Computed values

* Mg5ZrTa2N8 [Cm]: r²SCAN with the gap of HSE06, with independent particles film's extinction coefficient k at 193 nm 1.48, film's refractive index n at 193 nm 2.94
* BaLa2ZnO5 [I4/mcm]: DFT-r2SCAN theoretical band gap 3.60 eV; vs experiment: optical gap = 4.7 eV (roughly, from a Tauc plot for an indirect gap, at an unstated temperature, by diffuse reflectance, on a powder)
* CuC5O2N2H3Br [Pmc2_1]: r²SCAN+rVV10 volume 11.9 Å³/atom; vs experiment: volume = 12.54 Å³/atom (293 K, diffraction)
* huntite-type yttrium aluminium borate: r²SCAN+rVV10 formation energy -3.13 eV/atom